{"compound": "BaSrPF", "space_group": "P4/nmm", "method": "EV93", "mean electronic dielectric constant ε∞": 5.668, "n_avg (long-wavelength limit, mean over directions)": 2.381}
{"compound": "Cu₃Y₃SeS₅", "space_group": "P31m", "method": "rev-vdW-DF2", "remark": "doubtful", "CBM effective mass [m0]": 0.16}
{"compound": "AlInB₂PAs₃", "space_group": "Cm", "method": "DFT (PBEsol)", "formation energy from the elements [eV atom⁻¹]": 0.05}
{"compound": "Rb₂K₂BeAsP", "space_group": "R3m", "system": "-3% axial strain in the [112̄0] direction", "method": "HSE06 hybrid DFT", "calculated Eg^dir [eV]": 1.595}
{"compound": "La₂CdSi", "space_group": "Pmmm", "method": "HSE06 hybrid DFT", "remark": "without LO-TO splitting", "highest optical phonon frequency at Γ [cm-1]": 245}
{"compound": "La₂Pt", "space_group": "I4/mcm", "method": "MS0", "density of states N(E) averaged over approximately EF ± 0.2 eV [states/eV per atom]": 0.993}
{"compound": "ordered Cd₀.₆Zn₀.₄S", "space_group": "I4̄m2", "method": "DFT (PBEsol)", "minimum optical phonon frequency ω_min at the Γ point (imaginary modes negative) [cm-1]": 44.18, "Tr(κL)/3 at 300 K [W m⁻¹ K⁻¹]": 10.21, "phonon thermal conductivity κph in the plane normal to c at 300 K [W m⁻¹ K⁻¹]": 11.20, "lattice thermal conductivity (κxx + κyy + κzz)/3 at 300 K with one isotope per element [W m⁻¹ K⁻¹]": 10.72}
{"compound": "YTaN₂O", "space_group": "Fmm2", "system": "in the LaTaN₂O lattice", "method": "DFT (PBEsol)", "calculated band gap [eV]": 1.32, "experimental value": "unstrained YTaN2O (alloy, Pnma): band gap 2.1 eV (diffuse reflectance)"}
{"compound": "ordered Ag₂ZnIn₀.₅Ga₀.₅", "space_group": "Cmmm", "method": "PET-OMat-S (machine-learned potential)", "formation energy from the elements [eV atom⁻¹]": 0.00}
{"compound": "ordered Ta₁.₅Nb₀.₅Ru₃", "space_group": "Amm2", "method": "PET-OMat-S (machine-learned potential)", "atomic volume [Å3/atom]": 15.9}
{"compound": "SrCa₅P₃At₃", "space_group": "Cm", "system": "under 4.5 GPa pressure", "method": "r2SCAN meta-GGA", "lattice constant a [angstrom]": 7.351, "unit-cell parameter b [angstrom]": 12.73, "c-axis lattice parameter [angstrom]": 7.734, "density [g/cm³]": 4.890, "mean nearest-neighbour (NN) spacing [angstrom]": 2.920, "shortest center-to-vertex distance in the P coordination polyhedron [angstrom]": 2.774}
{"compound": "Sc3Pd2Pt", "space_group": "P4/mmm", "method": "r2SCAN meta-GGA", "formation energy from the elements [eV atom⁻¹]": -1.07}
{"compound": "HfTiC", "space_group": "Fmmm", "method": "r2SCAN meta-GGA", "formation energy from the elements [eV atom⁻¹]": -0.31}
{"compound": "ceria (CeO2)", "space_group": "Fm-3m", "system": "-1% biaxial strain in the (001) plane", "method": "HSE06 hybrid DFT", "calculated band gap [eV]": 3.55, "experimental value": "unstrained CeO2 (cubic, Fm-3m): band gap 3.2 eV"}
{"compound": "hexagonal PdTe", "system": "+2.4% biaxial (101̄0) strain at constant perpendicular cell length", "method": "DFT (PBEsol)", "bulk resistivity at room temperature [micro-ohm cm]": 28.1, "experimental value": "unstrained PdTe (NiAs-type hexagonal, P63/mmc): resistivity 61.7 μΩ cm (single crystal, 300 K, four-probe resistivity)"}
{"compound": "Sr4Sb2O", "space_group": "I4mm", "system": "+2.4% biaxial strain in the (001) plane", "method": "r2SCAN meta-GGA", "minimum optical phonon frequency ω_min at the Γ point (imaginary modes negative) [cm-1]": 48.97}
{"compound": "Hg4Cu", "space_group": "I4/mmm", "method": "r2SCAN meta-GGA", "formation energy from the elements [eV atom⁻¹]": 0.14}
{"compound": "NaAgLiSb", "space_group": "P63mc", "method": "HSE06 hybrid DFT", "calculated Eg^dir [eV]": 0.360}
{"compound": "Cs₂HfBr₅I", "space_group": "I4mm", "system": "-2% axial strain in the [110] direction", "method": "PET-OMat-S (machine-learned potential)", "atomic volume [Å3/atom]": 40.9}
{"compound": "Ti4AuSnC2", "space_group": "P-6m2", "method": "MS-B86bl", "density of states N(E) averaged over approximately EF ± 0.2 eV [states/eV per atom]": 0.637}
{"compound": "Rb5Na3S4", "space_group": "Pm", "method": "r²SCANh", "calculated band gap [eV]": 2.80}
{"compound": "TlBiF₄", "space_group": "R3̄m", "method": "DFT (PBEsol)", "remark": "doubtful: two programs disagree under PBEsol", "atomic volume [Å3/atom]": 18.2}
{"compound": "GeBiSe3", "space_group": "P-31m", "method": "r²SCAN+rVV10", "CBM effective mass [m0]": 0.14}
{"compound": "HfSi₂O₆", "space_group": "Cm", "method": "r2SCAN meta-GGA", "total (electronic + ionic) dielectric constant": 13.6}
{"compound": "ZrPd₅As", "space_group": "P4/mmm", "method": "HSE06 hybrid DFT", "density of states N(E) averaged over approximately EF ± 0.2 eV [states/eV per atom]": 0.295}
{"compound": "Lu3ScS8", "space_group": "P1", "method": "DFT (PBEsol)", "formation energy from the elements [eV atom⁻¹]": -1.70}
{"compound": "Na₄BaAs₂", "space_group": "R3̄m", "method": "PET-OMat-S+D3(BJ) (machine-learned potential)", "formation energy from the elements [eV atom⁻¹]": -0.62}
{"compound": "CrB-type YSi", "space_group": "Cmcm", "system": "+1.6% uniaxial strain along [100]", "method": "r2SCAN meta-GGA", "density of states N(E) averaged over approximately EF ± 0.2 eV [states/eV per atom]": 0.475, "mean carrier speed at the Fermi energy [10⁵ m/s]": 4.784, "strain-induced change in total energy [meV/atom]": 2.469, "tension-positive uniaxial stress [GPa]": 2.297}
{"compound": "Hg₃Zn₃S₅Se", "space_group": "P3m1", "system": "in the Cd₃Zn₃S₅Se lattice", "method": "DFT (PBEsol)", "calculated Eg^dir [eV]": 0.321}
{"compound": "delafossite LaCuO₂", "space_group": "R3̄m", "system": "under uniaxial strain of +3% in the [112̄0] direction, other dimensions fixed", "method": "SCAN0", "calculated Eg^dir [eV]": 4.808, "strain-induced change in total energy [meV/atom]": 7.258, "tension-positive uniaxial stress [GPa]": 4.982}
{"compound": "CsCl₂", "space_group": "I4/mmm", "method": "DFT (PBEsol)", "calculated band gap [eV]": 2.53}
{"compound": "MgSe2", "space_group": "Pnnm", "method": "DFT (PBEsol)", "atomic volume [Å3/atom]": 22.8}